SbVBr8 (P2) was studied in SevenNet-l3i5+D3(BJ) (machine-learned potential) (remark: without LO-TO splitting), where its highest Γ-point phonon frequency equals 328 cm⁻¹.
A 2D sheet of HfPtS4 was studied in PET-OMat-S (machine-learned potential) (remark: without LO-TO splitting), where its highest Γ-point phonon frequency equals 331 cm⁻¹.
Within DFT (PBE), MgGeN2 (R-3m) ([0001] axis strained uniaxially by -0.8%) (remark: without LO-TO splitting) is found to have a highest Γ-point phonon frequency of 657 cm⁻¹.
HfZrGe2O8 (I-4m2) was studied in MACE-MPA-0 (machine-learned potential) (remark: without LO-TO splitting), where its highest Γ-point phonon frequency equals 851 cm⁻¹.
A 2D sheet of CoBrCl was studied in MACE-MPA-0 (machine-learned potential) (remark: without LO-TO splitting), where its highest Γ-point phonon frequency equals 197 cm⁻¹.
Within PET-OMat-S (machine-learned potential), Zr5TiN6 (C2/m) (remark: without LO-TO splitting) is found to have a highest Γ-point phonon frequency of 515 cm⁻¹.
Bi4S3Te3 (R3m) was studied in PBE+D3(BJ) (remark: without LO-TO splitting), where its highest Γ-point phonon frequency equals 235 cm⁻¹.
CdZnO2 (P3m1) (-1.5% biaxial strain in the (0001) plane) was studied in PET-OMAD-S (machine-learned potential) (remark: without LO-TO splitting), where its highest Γ-point phonon frequency equals 541 cm⁻¹.
As measured, Si0.5Ge0.5 (diamond-type random alloy, Fd-3m) has a highest zone-centre phonon of 490 cm⁻¹ (film, 300 K, Raman scattering). SiGe (P-3m1) (+2.4% biaxial strain in (0001), no Poisson relaxation) was studied in DFT (PBEsol) (remark: without LO-TO splitting), where its highest Γ-point phonon frequency equals 463 cm⁻¹.
Ti2SiGe (Pmmm) was studied in DFT-LDA (remark: without LO-TO splitting), where its highest Γ-point phonon frequency equals 376 cm⁻¹.
Within DFT (PBEsol), Ga2AlP3 (I-4m2) (remark: without LO-TO splitting) is found to have a highest Γ-point phonon frequency of 444 cm⁻¹.
Experimentally, MgO (rocksalt, Fm-3m) at ambient pressure has a highest zone-centre phonon of 396 cm⁻¹ (single crystal, 300 K, infrared spectroscopic ellipsometry). Within DFT (PBEsol), h-MgO (P63/mmc) (at 4 GPa) (remark: without LO-TO splitting) is found to have a highest Γ-point phonon frequency of 553 cm⁻¹.